Computed values

With DFT (LDA), we obtain for trigonal Ge2Se3Sn4Te3 (P3m1, No. 156) (sheared by +6.75% between the [0001] and [11-20] axes) (remark: doubtful: the gap is so narrow that the bands may be crossed or inverted) a calculated band gap of 0.11 eV.
Calculations on trigonal AlCu2GaO4 (P312, No. 149) with PBE0 yield a calculated band gap of 3.74 eV. Experiment gives CuAl0.5Ga0.5O2 (alloy, R-3m) a band gap of 2.84 eV (optical absorption).
Calculations on zinc-blende SZn (F-43m, No. 216) with B3LYP yield a calculated band gap of 3.55 eV. When it is measured, the band gap is 3.7 eV (sphalerite, 0 K).
Calculations on NbAs (P63mc) with WC yield a calculated band gap of 0.00 eV. In the lab, NbAs (I41md) shows a band gap of 0 eV (metallic, no gap).
Calculations on monoclinic Al2GaInO6 (Cm, No. 8) ((010)-plane biaxial strain: -2%) with DFT-HSE06 yield a calculated band gap of 4.86 eV.
With PBE+D3(BJ), we obtain for hexagonal O2Si (P6222, No. 180) ((0001)-plane biaxial strain: -2%) a calculated band gap of 5.76 eV. In experiments on unstrained O2Si (amorphous, fused silica), the band gap is 9.0 eV (298 K).
With DFT-PBEsol, we obtain for tetragonal Br2O5Ru2Sr3 (I4/mmm, No. 139) ((001)-plane biaxial strain: +1.5%) a calculated band gap of 0.00 eV.
With LAK, we obtain for Ge2BiIn3Se8 (C222) a calculated band gap of 0.00 eV.